DFT results

Formula, Space group, System, Functional, Remark, Result, experimental value
ZnCdTi4O10, #38, -, SG4, -, orientationally averaged effective hole mass (harmonic average) 1.931 mₑ, -
Ta2NbPt3Al6, #65, -, PET-OMat-S (machine-learned potential), -, Voigt–Reuss–Hill shear modulus 54.77 GPa; E_VRH 147.6 GPa; max. Γ phonon freq. (computed cell) 323.2 cm^-1; polycrystalline Poisson's ratio ν (Hill average) 0.347; polycrystalline longitudinal elastic wave velocity vl 4.705 km/s; transverse acoustic velocity vT in polycrystalline form 2.277 km/s, -
B2 MgLa, Pm-3m, -, LDA, -, cell volume per atom 28.7 Å3/atom, volume = 31.29 Å³/atom (diffraction)
Ca2SnF8, #12, -, MS-B86bl, -, conduction-band effective mass 0.85 mₑ, -
fluorite-type PtSn2, #225, -1.2% biaxial strain in the (110) plane, OFR2, -, cell volume per atom 22.2 Å3/atom, unstrained PtSn2 (Fm-3m): volume = 22.19 Å³/atom (diffraction)
CdHfN2, R-3m, -, HSE12, -, computed minimum direct band gap 3.753 eV, -
Na3PSe4, Pmn21, -, GW (G0W0@r2SCAN), -, computed minimum direct band gap 3.846 eV, -
Ta4C3O, #221, -, HSE06, -, computed VBM–CBM gap 0.00 eV, -
Mg4Te7O, #146, -, SCAN, doubtful: it includes the strain energy of another functional's geometry, formation energy from the elements -0.78 eV per atom, -
Ba4CaBi2O2, P4/mmm, -, MACE-MPA-0 (machine-learned potential), -, incompressibility 36 GPa, -
Lu2CN2O2, P63/mmc, on the lattice of Y2CN2O2, r2SCAN, -, static relative permittivity 13.1, -
KLiGa2S4, #82, -, PBEsol, without LO-TO splitting, top zone-centre optical mode 365 cm^-1, -